{"compound": "monoclinic HfO2TiZr2", "space_group": "Pm", "system": "ordered Pm structure with 62% unlike-atom pairs", "method": "LDA", "remark": "doubtful: it includes the strain energy of another functional's geometry", "relative energy taking the Pm atomic ordering with 46% unlike-species pairs as zero [meV/atom]": 6.174}
{"compound": "Ni2In-type dicobalt germanide", "method": "AM05", "volume [A^3/atom]": 11.1}
{"compound": "tetragonal Pt2ScZn2", "space_group": "P4/mmm", "method": "PBEsol", "enthalpy of formation [eV atom⁻¹]": -0.67}
{"compound": "hexagonal AlC2Cr2Mo", "space_group": "P6_3/mmc", "method": "PET-OMat-S (machine-learned potential)", "lowest zone-center optical phonon frequency (negative if imaginary) [1/cm]": 52.46}
{"compound": "rhombohedral Fe2Sb3", "space_group": "R-3c", "method": "PBEsol", "electronic density of states near the Fermi level (within about 0.2 eV) [states/eV per atom]": 0.743, "degree of spin polarisation around EF [%]": -25.08, "maximum local spin moment [μ_B]": 0.527}
{"compound": "V2Ru3Ir3", "space_group": "R-3m", "method": "r2SCAN", "computed electronic band gap [eV]": 0.00}
{"compound": "BaIrIn2", "space_group": "Cmcm", "method": "WC", "electronic density of states near the Fermi level (within about 0.2 eV) [states/eV per atom]": 0.527}
{"compound": "orthorhombic Cu2O3Sr", "space_group": "Pmmn", "system": "+0.8% isotropic strain within the (010) plane", "method": "PBEsol", "longest O bond length in the first coordination shell [Å]": 1.977, "strain component in the direction normal to (010) [%]": -0.490}
{"compound": "orthorhombic LuMoN3", "space_group": "Ama2", "method": "LDA", "enthalpy of formation [eV atom⁻¹]": -1.17}
{"compound": "tetragonal CoPbRh2", "space_group": "I4/mmm", "method": "PBEsol+SOC", "net magnetic moment μ [μB per atom]": 0.55}
{"compound": "tetragonal AsFeNi5", "space_group": "P4/mmm", "system": "at 7.5 gigapascals", "method": "LAK", "volume [A^3/atom]": 12.0}
{"compound": "CSe2", "space_group": "P42/mnm", "system": "+1.5% shear strain between [110] and [001]", "method": "r2SCAN+D3(BJ)", "me* [m₀]": 1.13}
{"compound": "orthorhombic ordered CaS0.25Se0.75", "space_group": "Cmmm", "method": "HSE06", "computed min. direct gap [eV]": 3.075}
{"compound": "UHg2", "space_group": "P6/mmm", "method": "PBEsol", "volume [A^3/atom]": 21.9, "experiment": "volume = 23.00 Å³/atom (diffraction)"}
{"compound": "orthorhombic F5OTi2", "space_group": "Imm2", "method": "LAK", "remark": "doubtful: it includes the strain energy of another functional's geometry", "enthalpy of formation [eV atom⁻¹]": -3.72}
{"compound": "tetragonal FeMoV6", "space_group": "P4/mmm", "system": "+0.8% isotropic strain within the (001) plane", "method": "r2SCAN", "electronic density of states near the Fermi level (within about 0.2 eV) [states/eV per atom]": 1.003, "E_strain [meV/atom]": 2.081, "⟨σ∥⟩ (tension positive) [GPa]": 2.878}
{"compound": "CaZrN2", "space_group": "R-3m", "method": "r2SCAN", "computed min. direct gap [eV]": 1.477}
{"compound": "tetragonal BiNdTe", "space_group": "P4/nmm", "method": "PET-OMat-S (machine-learned potential)", "c44 [GPa]": 21.61, "Poisson's ratio (Voigt–Reuss–Hill average)": 0.263, "longitudinal sound speed in the polycrystalline material [km/s]": 3.212, "polycrystalline shear wave velocity [km/s]": 1.823, "Debye temperature from elastic constants [K]": 190.1}
{"compound": "trigonal CuIn2Ni2", "space_group": "P3m1", "method": "PET-OMat-S (machine-learned potential)", "lowest zone-center optical phonon frequency (negative if imaginary) [1/cm]": 75.71}
{"compound": "cadmium gallate spinel", "system": "at 4 gigapascals", "method": "HSE06", "computed electronic band gap [eV]": 3.54, "experiment": "CdGa2O4 (Fd-3m) at ambient pressure: band gap = 3.5 eV (powder, diffuse reflectance)"}
{"compound": "orthorhombic Co7Ru", "space_group": "Pmmm", "method": "r2SCAN", "electronic density of states near the Fermi level (within about 0.2 eV) [states/eV per atom]": 0.700, "degree of spin polarisation around EF [%]": -44.98, "maximum local spin moment [μ_B]": 1.978}
{"compound": "Ge7Si", "space_group": "P-4m2", "system": "+1% uniaxial strain along [100]", "method": "GFN1-xTB (tight binding)", "lowest zone-center optical phonon frequency (negative if imaginary) [1/cm]": 54.81}
{"compound": "AgAlO2", "space_group": "P63/mmc", "system": "+1.2% shear strain between [11-20] and [1-100]", "method": "PBEsol", "computed min. direct gap [eV]": 2.588}
{"compound": "rhombohedral I5In4Na", "space_group": "R-3m", "method": "PBEsol0", "c33 [GPa]": 23.02, "c44 [GPa]": 13.37, "Poisson's ratio (Voigt–Reuss–Hill average)": 0.326, "longitudinal sound speed in the polycrystalline material [km/s]": 2.350, "polycrystalline shear wave velocity [km/s]": 1.194, "Debye temperature from elastic constants [K]": 117.5}
{"compound": "CdHfN2", "space_group": "P3m1", "method": "r2SCAN+D3(BJ)-ATM", "remark": "without LO-TO splitting", "top zone-centre optical mode [1/cm]": 672}
{"compound": "Pd2CuSn", "space_group": "P4/mmm", "system": "at 6 GPa", "method": "PBEsol", "volume [A^3/atom]": 14.6}
{"compound": "Mo2VReTe8", "space_group": "Imm2", "system": "+1% biaxial strain in the (010) plane", "method": "rev-vdW-DF2", "me* [m₀]": 1.06}
{"compound": "Sr2Ni3", "space_group": "P-3m1", "method": "HSE06", "electronic density of states near the Fermi level (within about 0.2 eV) [states/eV per atom]": 0.527, "arithmetic mean of the Voigt and Reuss shear moduli [GPa]": 17.08, "E_Hill [GPa]": 44.47, "c11 [GPa]": 112.1, "c12 [GPa]": 39.42, "c13 [GPa]": 6.28}
{"compound": "monoclinic AsGa4In2PSb4", "space_group": "Cm", "method": "PET-OMAD-S (machine-learned potential)", "lowest zone-center optical phonon frequency (negative if imaginary) [1/cm]": 20.01}
{"compound": "trigonal Ba2PbTe3", "space_group": "P-3m1", "system": "+1% isotropic strain within the (0001) plane", "method": "r2SCAN", "harmonic mean of the directional hole effective masses [m₀]": 0.601, "E_strain [meV/atom]": 1.081, "⟨σ∥⟩ (tension positive) [GPa]": 0.461}
{"compound": "Mg2Pt5P2", "space_group": "P4/mmm", "method": "MS-B86bl", "volume [A^3/atom]": 15.3}
{"compound": "In3GaAs2Sb2", "space_group": "Pmm2", "system": "+3% biaxial strain in the (001) plane", "method": "r2SCAN", "E_strain [meV/atom]": 11.51, "⟨σ∥⟩ (tension positive) [GPa]": 1.949}